Computed values

zinc telluride (ZnTe) (space group Im-3, no. 204); r2SCAN+rVV10; volume 76.9 Å³/atom; vs measured: ZnTe (F-43m): volume 28.22 Å³/atom (diffraction)
YAgTeS (space group P3m1, no. 156); r2SCAN+rVV10; volume 27.3 Å³/atom